First-principles data

DFT (PBEsol) gives a (100) thin film of HfO₂ (hafnium dioxide) (approx. thickness 9 Å, Zr instead of the outermost Hf) an ionization potential of 4.98 eV.

PET-MAD-S 1.6 (machine-learned potential) gives MgCdSi₂As₄ (I-4, No. 82) a shear modulus (Hill average) of 32.46 GPa, a Young's modulus (Hill average) of 82.84 GPa, a highest zone-centre vibration of the computed cell of 384.1 cm⁻¹, an energy of mixing from MgSiAs2 and CdSiAs2 in the I-42d structure of 1.345 meV/atom, a Poisson's ratio (Hill average) of 0.276 and a longitudinal speed of sound in a polycrystal of 4.932 km/s.

DFT (PBE) predicts that Nb₅SbO₆ (I4/mmm, No. 139) has a density of states within about 0.4 eV of the Fermi level of 0.367 states/eV per atom.

DFT-LDA gives the (010) surface plane of W₃Ge₂Si₄ (Fmm2, No. 42) (20.6 Å thick film) (remark: doubtful: it includes the strain energy of another functional's geometry) a surface energy of 2.26 J/m2.

PET-OMat-S (machine-learned potential) predicts that TaVTeSe₇ (P1, No. 1) has a formation energy of -0.42 eV/atom.

optB86b-vdW gives a two-dimensional structure of CdI2-type vanadium ditelluride (number of layers: 1) a work function of 4.70 eV. In the lab, VTe2 (P-3m1) shows a work function of 4.7 eV (film, 1 layer, (001) face, 300 K, synchrotron photoemission).

DFT-LDA predicts that a Ge dopant on a P site in InGaPAs (R3m, No. 160) (1/7 substitution) has a substitution energy of 1.52 eV.

DFT (PBE) gives TiMoCS (P-6m2) an elastic constant C33 of 328.4 GPa and an elastic constant C44 of 72.98 GPa.

r2SCAN meta-GGA gives the (100) surface plane of Li₂Mg (Cmcm, No. 63) (9.8 Å thick film) a density of states within about 0.4 eV of the Fermi level of 0.493 states/eV per atom.

DFT (PBEsol) gives the (110) surface plane of Ba₂S₃ (I4₁md, No. 109) (6.5 Å thick film) (remark: doubtful: it includes the strain energy of another functional's geometry) a surface energy of 0.47 J/m2.

HSE06@PBE predicts that the (100) surface plane of In₂GaP₃ (I-4m2, No. 119) (8.2 Å thick film) has an ionization potential of 5.61 eV.

DFT-LDA predicts that a neutral Ga vacancy in YIn2GaN4 (Cm) (32-atom cell) has a net spin moment of the cell of 2.963 μB and a largest spin moment on one atom of 0.463 μB.

DFT (PBEsol) gives the (001) surface plane of rutile-type silicon dioxide (5.4 Å thick film) (remark: doubtful) a distance between the film's outermost nuclei of 6.064 Å.

CHGNet 0.3.0 (machine-learned potential) gives the (101) surface plane of RbFe₂As₂ (I4/mmm, No. 139) (7.2 Å thick film) a surface energy of 0.46 J/m2.

DFT (PBE) gives P substituting for Si (site 4 of 5) in Ge7Si5 (P3m1) (1 in 15) a lattice constant a of 3.976 Å, a lattice constant c of 19.62 Å, a mean distance from the doped site to its 4 nearest neighbours of 2.422 Å and a change in volume per atom of 0.170 %.

DFT (PBE) predicts that ordered Sn₁.₅Ge₀.₅C (P3m1, No. 156) has a density of states within about 0.2 eV of the Fermi level of 0.217 states/eV per atom.